* Hf3Sr3HO8 [I4/mcm], intermediate defect pair: r2SCAN+rVV10 maximum spin magnetic moment on a single atom 0.000 Bohr magnetons
* Hf4Se, (100)-oriented film, ≈8 Å thick, Hf → Ti substitution at the outermost Hf sites: DFT (r2SCAN) (remark: doubtful: differences from other cells or methods may come from unequal k-meshes, smearings or other settings) maximum spin magnetic moment on a single atom 1.026 Bohr magnetons
* NiCl2 (nickel chloride) [P63mc], 2D slab, 2L: hybrid DFT (HSE06) maximum spin magnetic moment on a single atom 1.604 Bohr magnetons
* NdBr3 [Cmcm], sheet, 1 layer: rVV10+SOC maximum spin magnetic moment on a single atom 2.904 Bohr magnetons, largest absolute orbital contribution to an atom's magnetic moment 1.200 Bohr magnetons
* FeBa3O4 [R-3c]: DFT-PBEsol maximum spin magnetic moment on a single atom 2.994 Bohr magnetons
* FeCaOSe [P21]: EV93 maximum spin magnetic moment on a single atom 3.301 Bohr magnetons [lab value: FeCaOSe (Cmc21): ordered moment 3.52 μB (for Fe, 5 K, powder neutron diffraction)]
* Hf2BiNaO6 [C2/m], Nb_Hf, on 1 of 6 sublattice sites: DFT-PBEsol (remark: doubtful: differences from other cells or methods may come from unequal k-meshes, smearings or other settings) maximum spin magnetic moment on a single atom 0.387 Bohr magnetons
* EuVO4 (europium orthovanadate), (001)-oriented film, ≈11 Å thick, O → Se substitution at the outermost O sites: DFT-PBEsol maximum spin magnetic moment on a single atom 6.387 Bohr magnetons
* MnCs2Cl6(110) slab [Fm-3m], 14.3 Å thick film: DFT-PBEsol maximum spin magnetic moment on a single atom 2.782 Bohr magnetons
* calcite-type titanium borate [R-3c]: hybrid DFT (HSE06) maximum spin magnetic moment on a single atom 0.911 Bohr magnetons
* W2AgErO8 [C2/m]: PBEsol+SOC (remark: doubtful) maximum spin magnetic moment on a single atom 2.738 Bohr magnetons, largest absolute orbital contribution to an atom's magnetic moment 3.213 Bohr magnetons
* VTiO4 [P-1]: DFT-PBEsol maximum spin magnetic moment on a single atom 0.681 Bohr magnetons